First-principles data

wurtzite gallium(III) nitride
functional: PW91
elastic constant C44: 85.79 GPa
Poisson's ratio (Hill average): 0.273
Vickers hardness (empirical estimate): 15.04 GPa
longitudinal speed of sound in a polycrystal: 7.446 km/s
transverse speed of sound in a polycrystal: 4.163 km/s
elastic Debye temperature: 601.0 K
measured: C44 105 GPa (wurtzite), Poisson's ratio 0.183 (298 K), microindentation hardness 10.2 GPa (wurtzite), longitudinal speed of sound 8 km/s (wurtzite), transverse speed of sound 4.44 km/s (from the single-crystal elastic constants), Debye temperature 600 K (298 K)

NbTaLi2O6 (space group R-3)
functional: SevenNet-l3i5+D3(BJ) (machine-learned potential)
elastic constant C44: 90.79 GPa
Poisson's ratio (Hill average): 0.257
longitudinal speed of sound in a polycrystal: 6.527 km/s
transverse speed of sound in a polycrystal: 3.734 km/s
elastic Debye temperature: 559.1 K

Hf2InLiO6 (space group R3)
functional: SevenNet-0 (machine-learned potential)
elastic constant C44: 43.94 GPa
Poisson's ratio (Hill average): 0.293
longitudinal speed of sound in a polycrystal: 4.790 km/s
transverse speed of sound in a polycrystal: 2.590 km/s
elastic Debye temperature: 371.0 K

Pb3C2Ge (space group I-4m2)
functional: PET-MAD-S 1.6 (machine-learned potential)
elastic constant C44: 11.93 GPa

In5P4As (space group I-4)
functional: PET-OMAD-S+D3(BJ) (machine-learned potential)
elastic constant C44: 41.49 GPa

Sc4ZnMgO8 (space group F-43m)
functional: DFT-PBE
elastic constant C44: 89.41 GPa
Poisson's ratio (Hill average): 0.282
longitudinal speed of sound in a polycrystal: 7.976 km/s
transverse speed of sound in a polycrystal: 4.393 km/s
elastic Debye temperature: 632.3 K

NaCdP (space group P63mc)
functional: PET-OMAD-S+D3(BJ) (machine-learned potential)
elastic constant C44: 8.24 GPa
Poisson's ratio (Hill average): 0.265

CaZnBiF (space group P4/nmm)
functional: PET-MAD-S 1.6 (machine-learned potential)
remark: doubtful: the cell is unstable against strain in DFT
elastic constant C44: 0.37 GPa
Poisson's ratio (Hill average): 0.427

GeSi13 (space group R3m)
functional: Tersoff (force field)
elastic constant C44: 46.12 GPa
Poisson's ratio (Hill average): 0.269
Vickers hardness (empirical estimate): 7.909 GPa
longitudinal speed of sound in a polycrystal: 8.036 km/s
transverse speed of sound in a polycrystal: 4.515 km/s
elastic Debye temperature: 549.1 K

InSb2Ga3N6 (space group P31m)
functional: PET-OMat-S (machine-learned potential)
elastic constant C44: 0.99 GPa
Poisson's ratio (Hill average): 0.394

Hg2Sr (space group P6/mmm)
functional: PET-MAD-S 1.6 (machine-learned potential)
elastic constant C44: 12.81 GPa
Poisson's ratio (Hill average): 0.299
longitudinal speed of sound in a polycrystal: 2.352 km/s
transverse speed of sound in a polycrystal: 1.260 km/s
elastic Debye temperature: 136.8 K

delafossite TaAgN2
functional: PET-OMat-S (machine-learned potential)
elastic constant C44: 10.73 GPa
Poisson's ratio (Hill average): 0.366

Sn4S4SeTe3 (space group R3m)
functional: PET-MAD-S 1.6 (machine-learned potential)
elastic constant C44: 16.48 GPa
Poisson's ratio (Hill average): 0.309
longitudinal speed of sound in a polycrystal: 3.382 km/s
transverse speed of sound in a polycrystal: 1.776 km/s
elastic Debye temperature: 194.3 K

Sc2SeTe2 (space group R3m)
functional: MACE-MPA-0+D3(BJ) (machine-learned potential)
elastic constant C44: 12.97 GPa
Poisson's ratio (Hill average): 0.191

alpha-gallium(III) oxide
functional: PET-MAD-S 1.6 (machine-learned potential)
elastic constant C44: 82.19 GPa

NiTiSi (space group P-62m)
functional: PET-OMat-S (machine-learned potential)
elastic constant C44: 120.7 GPa
Poisson's ratio (Hill average): 0.276
longitudinal speed of sound in a polycrystal: 7.062 km/s
transverse speed of sound in a polycrystal: 3.927 km/s
elastic Debye temperature: 551.3 K

NbAlCr2Se6 (space group R3)
functional: PET-OMat-S (machine-learned potential)
elastic constant C44: 42.24 GPa
Poisson's ratio (Hill average): 0.230
longitudinal speed of sound in a polycrystal: 4.378 km/s
transverse speed of sound in a polycrystal: 2.592 km/s
elastic Debye temperature: 310.1 K

Al6WTi (space group P4/mmm)
functional: EAM (force field)
remark: doubtful: it relaxed to a cell whose proportions differ from the given one's by over 8%
elastic constant C44: 32.22 GPa
Poisson's ratio (Hill average): 0.362
longitudinal speed of sound in a polycrystal: 4.893 km/s
transverse speed of sound in a polycrystal: 2.278 km/s
elastic Debye temperature: 298.0 K

wurtzite indium(III) phosphide (space group P63mc)
functional: GFN1-xTB (tight binding)
elastic constant C44: 20.34 GPa
Poisson's ratio (Hill average): 0.333
Vickers hardness (empirical estimate): 3.828 GPa
longitudinal speed of sound in a polycrystal: 4.731 km/s
transverse speed of sound in a polycrystal: 2.365 km/s
elastic Debye temperature: 264.2 K
measured: InP (F-43m): Poisson's ratio 0.36, nanoindentation hardness 5.1 GPa; InP (zincblende, F-43m): longitudinal speed of sound 5.13 km/s (300 K), transverse speed of sound 3.103 km/s (300 K, one of two shear modes), Debye temperature 321 K (300 K)

hcp platinum (space group P63/mmc)
functional: GFN1-xTB (tight binding)
remark: doubtful: it relaxed to a cell whose proportions differ from the given one's by over 8%
elastic constant C44: 4.98 GPa

Al3Cu4Ag3 (space group P3m1)
functional: EAM (force field)
elastic constant C44: 26.39 GPa
Poisson's ratio (Hill average): 0.372
longitudinal speed of sound in a polycrystal: 4.587 km/s
transverse speed of sound in a polycrystal: 2.073 km/s
elastic Debye temperature: 281.8 K

Cd2SeTe (space group P3m1)
functional: DFT-PBEsol
elastic constant C44: 11.89 GPa

TiGe (space group Fm-3m), fixed ZrGe cell
functional: DFT (LDA)
elastic constant C44: 12.13 GPa
Poisson's ratio (Hill average): 0.330
longitudinal speed of sound in a polycrystal: 4.168 km/s
transverse speed of sound in a polycrystal: 2.100 km/s
elastic Debye temperature: 261.4 K

InBAsSb (space group R3m)
functional: PBE+D3(BJ)
elastic constant C44: 33.19 GPa
Poisson's ratio (Hill average): 0.257
Vickers hardness (empirical estimate): 6.067 GPa
longitudinal speed of sound in a polycrystal: 4.625 km/s
transverse speed of sound in a polycrystal: 2.643 km/s
elastic Debye temperature: 306.3 K

AlZr6SiC4 (space group P-6m2)
functional: MACE-MPA-0 (machine-learned potential)
elastic constant C44: 121.3 GPa

B2 MoW (space group Pm-3m)
functional: DFT-PBE
elastic constant C44: 124.2 GPa
Poisson's ratio (Hill average): 0.292
longitudinal speed of sound in a polycrystal: 5.643 km/s
transverse speed of sound in a polycrystal: 3.060 km/s
elastic Debye temperature: 404.1 K

TiWRuNi (space group P4mm)
functional: PET-OMat-S (machine-learned potential)
elastic constant C44: 87.17 GPa
Poisson's ratio (Hill average): 0.336
longitudinal speed of sound in a polycrystal: 5.220 km/s
transverse speed of sound in a polycrystal: 2.595 km/s
elastic Debye temperature: 357.1 K

HfCoB (space group P-62m)
functional: MACE-MPA-0 (machine-learned potential)
elastic constant C44: 133.1 GPa

InGaN2 (space group P3m1)
functional: PET-OMat-S (machine-learned potential)
elastic constant C44: 66.34 GPa

Pb3Si3WO12 (space group R3)
functional: CHGNet 0.3.0 (machine-learned potential)
elastic constant C44: 17.64 GPa
Poisson's ratio (Hill average): 0.415
longitudinal speed of sound in a polycrystal: 3.133 km/s
transverse speed of sound in a polycrystal: 1.195 km/s
elastic Debye temperature: 156.5 K

TaTiBa2O6 (space group P4/mmm)
functional: PET-OMat-S (machine-learned potential)
elastic constant C44: 94.44 GPa
Poisson's ratio (Hill average): 0.246
longitudinal speed of sound in a polycrystal: 6.282 km/s
transverse speed of sound in a polycrystal: 3.646 km/s
elastic Debye temperature: 503.4 K

Rh3Th (space group Pm-3m)
functional: DFT-r2SCAN
elastic constant C44: 85.32 GPa
Poisson's ratio (Hill average): 0.312
longitudinal speed of sound in a polycrystal: 4.707 km/s
transverse speed of sound in a polycrystal: 2.459 km/s
elastic Debye temperature: 316.8 K